Computed values

Task: estimate the HSE06@PBE result for orthorhombic NbBiBa2O6 (Pmm2, No. 25).
Answer: calculated direct band gap 3.365 eV
Measurements on NbBiBa2O6 (double perovskite, R-3) find a smallest direct gap of 3.24 eV (film, UV-vis transmission and reflection).

Q: What does HSE06@PBE give for SnSeS (P3m1)?
A: The calculated direct band gap is 1.737 eV.